crystal  space group  case  method  remark  result  experiment
HfZrZn  -  (110)-cut slab, around 9 angstroms thick, outermost zinc swapped out for magnesium  LDA  -  electronic DOS in a window of about ±0.2 eV centered on the Fermi energy 1.041 states/eV per atom  -
ordered Ga0.5Al1.5BN3  Cm  -  vdW-DF-cx  -  calculated band gap 3.11 eV  -
Ge4Se3S  Pm  -  HSE06  doubtful: it includes the strain energy of another functional's geometry  ΔE_mix vs. Pnma GeSe and Pnma GeS 4.329 meV/atom  -
PtPd3Ni2Si3  Amm2  neutral V_Pd defect (site 2 of 2), pure-element reservoirs, 36-atom supercell  PBE  doubtful: it includes the strain energy of another functional's geometry  defect formation energy 1.43 eV  -
CsPbI2Br perovskite  P4/mmm  -  r2SCAN  -  volume per atom 48.0 Å^3/atom  CsPbI2Br (P21/m): volume 48.16 Å³/atom (295 K, diffraction)
GeS  R3m  neutral V_Ge defect, simulation box of 32 atoms  RPBE  -  calculated highest occupied to lowest unoccupied eigenvalue gap 0.000 eV  -
half-Heusler TaCoSb  -  neutral Ta_i defect, pure-element reservoirs, 24-atom supercell  PBE  -  defect formation energy 1.94 eV  -
ordered Hf0.5Ti0.5O2  -  (100)-cut slab, thickness: approx. 12 Å, indexing: ordered cell  HSEsol  -  calculated band gap 5.20 eV  -
Ni3Fe  -  (111)-cut slab, around 10 angstroms thick, outermost nickel swapped out for platinum  revPBE  -  electronic DOS in a window of about ±0.2 eV centered on the Fermi energy 0.741 states/eV per atom; largest local spin magnetic moment μ_spin 3.055 Bohr magnetons  -
cubic ZnS  -  I_S defect, substitution level 1/16  PET-OMAD-S (machine-learned potential)  -  substitutional energy 1.60 eV  -
ordered In0.6Ga0.4As0.6Sb0.4  R3m  (11-20) slab, t_film = 4.4 Å  PBE  -  calculated band gap 1.29 eV  -
AlInGaAs3  P1  -  PBEsol+D3(BJ)  doubtful: it includes the strain energy of another functional's geometry  enthalpy of formation -0.26 eV/atom  -
Cd2HgZnTe4  P3m1  Sb substituting for Te (next to 3 Hg and 1 Zn), 1 in 16  PBEsol  -  substitutional energy 0.92 eV  -
orthorhombic TiNiSi  Pnma  (100) slab, t_film = 12.3 Å  LDA  -  electronic DOS in a window of about ±0.2 eV centered on the Fermi energy 0.614 states/eV per atom  -
Zr3GeO8  I-42m  neutral Zr vacancy (4-fold site), 24-atom cell  revPBE  -  net magnetic moment of the simulation cell (spin only) 4 Bohr magnetons; largest local spin magnetic moment μ_spin 0.688 Bohr magnetons  -
Ta3W3C5  Cm  -  PET-OMAD-S (machine-learned potential)  -  elastic-constant Debye temperature TD 494.4 K  -